Calculated properties

r2SCAN+D4 predicts that PNH₃Cl₃ [P-1, triclinic] has a formation energy per atom of -0.60 eV/atom.
r2SCAN gives CaSO₄ [P-6m2, hexagonal] a magnetic moment per atom of 0.00 μB per atom.
r2SCAN predicts that K₃YIr₂O₉ [P-6m2, hexagonal] has a magnetic moment per atom of 0.00 μB per atom.
GW (G₀W₀@r2SCAN) predicts that SiO₂ [I-43m, cubic] has a calculated Eg of 9.85 eV. Measurements on SiO2 (hexagonal, P3121) find a band gap of 8.9 eV (direct).
DD-r2SCANH with spin-orbit coupling gives TiSn₂O₄ [P4₂/mbc, tetragonal] a lowest direct band-to-band transition energy minus band gap in DD-r2SCANH of 0.03 eV.
r2SCAN0 gives Cs₂CaMgF₆ [Fm-3m, cubic] an atomic volume of 16.1 Å^3/atom.
r2SCAN predicts that CsKSr₂Cl₆ [Immm, orthorhombic] has a formation energy per atom of -2.60 eV/atom.
r2SCAN gives YMn₂B₂ [I4/mmm, tetragonal] (spin-restricted) a ρ_calc of 6.14 g/cm^3, a cohesive energy of 4.78 eV/atom and a DOS at the Fermi level of 1.068 per eV per atom.
r2SCAN+rVV10 predicts that Na₄TlF₅ [R-3m, rhombohedral] has a magnetic moment per atom of 0.00 μB per atom.
r2SCANh gives BaCu₂O₂ [I4₁/amd, tetragonal] a calculated Eg of 2.34 eV.
PBE gives KTlBr₄ [I4₁/a, tetragonal] an atomic volume of 39.4 Å^3/atom.
PBE predicts that BaMgGe [P4/nmm, tetragonal] has a ρ_calc of 4.45 g/cm^3, a cohesive energy of 2.92 eV/atom and a DOS at the Fermi level of 0.10 per eV per atom. In the lab, BaMgGe (P4/nmm) shows a density of 4.56 g/cm³ (anti-PbFCl type, from cell volume, X-ray).
r2SCAN predicts that Pd₂Pb₁₃Bi₂ [I4/mmm, tetragonal] has a magnetic moment per atom of 0.00 μB per atom.
r2SCAN gives Cs2CuAuF8 [Immm] a ρ_calc of 5.24 g/cm^3 and a cohesive energy of 3.37 eV/atom.
r2SCAN+U predicts that Bi₂NiTiO₆ [Pc, monoclinic] has a formation energy per atom of -1.92 eV/atom.
r2SCAN predicts that Ga₅Al(BO₃)₆ [P-3, trigonal] has a formation energy per atom of -2.44 eV/atom.
G0W0 with the Bethe-Salpeter equation (from r2SCAN) predicts that normal spinel Mg₂TiO₄ has a calculated optical band gap (G0W0-BSE) of 5.51 eV, a lowest direct exciton energy (G0W0+BSE) of 5.51 eV and a calculated exciton binding energy included in the optical gap of 1.88 eV.
r2SCAN+U gives LiNiRuO₄ [Imma, orthorhombic] an atomic volume of 10.6 Å^3/atom.
r2SCAN predicts that MnRh2S4 [Fd-3m] has a magnetic moment per atom of 0.00 μB per atom.
r2SCAN predicts that TlAlF₄ [Cmcm, orthorhombic] has a formation energy per atom of -3.24 eV/atom.
r2SCAN+rVV10 predicts that ClF₃ [Pnma, orthorhombic] has an atomic volume of 13.8 Å^3/atom. As measured, ClF3 (P21/c) has a volume of 16.09 Å³/atom (diffraction).
PBE predicts that Zr6Os7Si5 [Imm2] has a formation energy per atom of -0.75 eV/atom.
r2SCAN predicts that LiZr5Sb3 [P63/mcm] has a magnetic moment per atom of 0.00 μB per atom.
r2SCAN gives CaCo₃C [Pm-3m, cubic] a formation energy per atom of 0.22 eV/atom.
DFT (HSE06) predicts that Li₃Fe₅O₈ [C2/m, monoclinic] (start: HSE06) has a HSE06 starting-point band gap for G0W0 of 0.68 eV.
r2SCAN+U gives KFeO3 [I4132] an atomic volume of 12.2 Å^3/atom.
PBE predicts that Li₅C₃S₂ [P-3m1, trigonal] has an atomic volume of 14.4 Å^3/atom.
HSE06 gives SrCm2HfO6 [P21/c] a calculated Eg of 5.13 eV.
the learned potential PET-OMATPES, at its own relaxed structure and not DFT's gives CsAuUNTe [P4/nmm, tetragonal] an equilibrium volume predicted by a machine-learned interatomic potential of 26.75 Å^3/atom, a formation energy from a machine learning potential at its own optimized geometries of -1.181 eV/atom and a machine-learned force field energy above the hull of competing phases at MLFF-optimised geometries of 49 meV atom⁻¹.
PBE predicts that HfFeRu₄Ge₂ [I4₁/amd, tetragonal] has a calculated Eg of 0.00 eV.
r2SCAN+rVV10 gives CsAgCd₂F₆ [Pmc2₁, orthorhombic] a magnetic moment per atom of 0.00 μB per atom.
r2SCAN gives K2CuO2 [Immm] an atomic volume of 16.5 Å^3/atom.